First-principles data

1. ORbTl (P4/nmm), (100) surface, d_slab = 10.2 Å: HSE06@PBE theoretical band-gap energy 1.0 eV
2. SeTeW (Pnnm), sheet, 1 monolayer: GLLB-SC theoretical band-gap energy 1.9 eV
3. SnSi2GeO8 (P-1): HSE06@PBE theoretical band-gap energy 4.4 eV
4. PbSn3O8 (Cmmm): HSE06@PBE theoretical band-gap energy 1.8 eV
5. TaGe2 (tantalum digermanide), (0001) film, ca. 9 Å thick, outermost germanium exchanged for aluminum: DFT-PBEsol theoretical band-gap energy 0.0 eV
6. HgCd2S2Se (P3m1): PBE+D3 (remark: doubtful: so small a gap may close between the k-points) theoretical band-gap energy 0.1 eV
7. ordered W0.5Mo0.5O3 (Pm): HSE06@PBE theoretical band-gap energy 3.0 eV
8. Pb4SnS2Te3 (R-3m), (11-20) surface, 4.4 Å film: DFT-PBEsol theoretical band-gap energy 1.2 eV
9. ZrO2 (P42/nmc): DFT-PBEsol theoretical band-gap energy 4.0 eV; vs measured: band gap 5.8 eV (tetragonal)
10. GaIn2P3 (Imm2), (010) surface, d_slab = 18.2 Å: DFT-PBEsol theoretical band-gap energy 1.0 eV
11. AlAs3GaIn (Imm2), (100) surface, d_slab = 10.3 Å: HSE06@PBE theoretical band-gap energy 1.3 eV
12. CsSrBr3 (cesium strontium bromide) (Pnma), (001) surface, d_slab = 16.2 Å: WC theoretical band-gap energy 4.4 eV
13. Sc3InN4 (P4/mmm), (110) surface, 4.6 Å film: DFT-PBE theoretical band-gap energy 1.0 eV
14. Al3GaSSeTe2, sheet: PBE+D3 theoretical band-gap energy 1.8 eV
15. wurtzite zinc sulfide (P6_3mc), (10-10) surface, d_slab = 16.7 Å: PBE0@PBE theoretical band-gap energy 4.0 eV; vs measured: bulk ZnS (2H, P63mc): band gap 3.91 eV (2 K, gap at Gamma)
16. FeSi-type ruthenium monosilicide (P2_13), (001) surface, d_slab = 7.1 Å: DFT-PBE theoretical band-gap energy 0.0 eV; vs measured: bulk RuSi (P213): band gap 0.31 eV (activated resistivity)